formula  space group  method  volume [Å³ per atom]  observed
NaOCN  R3m  r²SCAN  13.9  volume = 13.93 Å³/atom (diffraction)
Na$_{2}$CrReO$_{6}$  C2/m  r2SCAN+U  10.7  -
TlAgP$_{2}$S$_{6}$  P$\bar{3}$1c  r2SCAN+rVV10  21.9  -
Hg$_{3}$AlI$_{4}$  P$\bar{1}$  r2SCAN+D4  38.3  -